Task: estimate the r²SCAN result for Ca4YScN4 (P2/m).
Answer: bulk modulus B 58 GPa

Task: estimate the r2SCAN+U result for orthorhombic SrNiO2 (No. 59).
Answer: bulk modulus B 122 GPa

Q: What does r2SCAN+rVV10 give for rhombohedral Ba4PtTe (No. 166)?
A: The bulk modulus B is 17 GPa.

Q: What does r²SCAN give for monoclinic SnGeO4 (No. 13)?
A: The bulk modulus B is 228 GPa.

Q: What does r²SCAN give for tetragonal Ti5Ge3 (No. 140)?
A: The bulk modulus B is 141 GPa.

Q: What does r²SCAN give for cubic ZrB12 (No. 225)?
A: The bulk modulus B is 239 GPa.
Experimentally, it has a bulk modulus of 234 GPa (from elastic constants measured at low temperature).

Task: estimate the r2SCAN+U result for triclinic V8O8(CO2)F8 (No. 2).
Answer: bulk modulus B 104 GPa

Q: What does r2SCAN+rVV10 give for tetragonal Cu2ZnI4 (No. 121)?
A: The bulk modulus B is 27 GPa.

Task: estimate the r2SCAN+rVV10 result for hexagonal DyHS (No. 194).
Answer: bulk modulus B 104 GPa

Q: What does r2SCAN+U+rVV10 give for tetragonal LiMoOF4 (No. 85)?
A: The bulk modulus B is 31 GPa.

Q: What does GGA-PBEsol give for cubic Ca3AlO (No. 221)?
A: The bulk modulus B is 55 GPa.

Task: estimate the r²SCAN result for tetragonal Sr2SiSb4 (No. 122).
Answer: bulk modulus B 33 GPa

Task: estimate the r²SCAN result for orthorhombic Li3MgHf12N16 (No. 38).
Answer: bulk modulus B 249 GPa

Q: What does r²SCAN give for monoclinic Cd2ZnI6 (No. 14)?
A: The bulk modulus B is 10 GPa.

Q: What does r²SCAN give for CaLu3AlSiO9 (P21/c)?
A: The bulk modulus B is 139 GPa.

Task: estimate the r²SCAN result for trigonal CoCuAl3 (No. 164).
Answer: bulk modulus B 136 GPa

Q: What does r2SCAN+U give for orthorhombic V2WO8 (No. 59)?
A: The bulk modulus B is 100 GPa.

Task: estimate the r²SCAN result for Nd2PdPtO5 (P42/m).
Answer: bulk modulus B 156 GPa

Task: estimate the r2SCAN+rVV10 result for BaCeAsP (F-43m).
Answer: bulk modulus B 61 GPa

Task: estimate the r²SCAN result for NaZnAlS3 (Pmn21).
Answer: bulk modulus B 48 GPa

Q: What does r2SCAN+U give for brownmillerite-type Sr2Fe2O5 (No. 46)?
A: The bulk modulus B is 128 GPa.

Task: estimate the r2SCAN+D4 result for Zr4N4SeBr2 (R-3m).
Answer: bulk modulus B 63 GPa

Task: estimate the r²SCAN result for orthorhombic Ta3SiC (No. 63).
Answer: bulk modulus B 256 GPa

Task: estimate the r2SCAN+D4 result for trigonal Ga4Ge3SiSe4 (No. 164).
Answer: bulk modulus B 37 GPa

Task: estimate the r²SCAN result for W4Ni4BeB3 (Pm).
Answer: bulk modulus B 313 GPa

Q: What does r2SCAN+rVV10 give for trigonal Hg5SeS4 (No. 156)?
A: The bulk modulus B is 59 GPa.

Task: estimate the r²SCAN result for tetragonal La3AlO5 (No. 123).
Answer: bulk modulus B 160 GPa

Task: estimate the r²SCAN result for monoclinic Co3RuB4 (No. 6).
Answer: bulk modulus B 290 GPa

Q: What does r²SCAN give for cubic K4Ga4Sn12Ge7 (No. 218)?
A: The bulk modulus B is 45 GPa.

Task: estimate the r²SCAN result for tetragonal La2MoO6 (No. 142).
Answer: bulk modulus B 104 GPa

Q: What does r²SCAN give for tetragonal ScNb5C6 (No. 123)?
A: The bulk modulus B is 289 GPa.

Q: What does r²SCAN give for orthorhombic CuFeSeS (No. 25)?
A: The bulk modulus B is 77 GPa.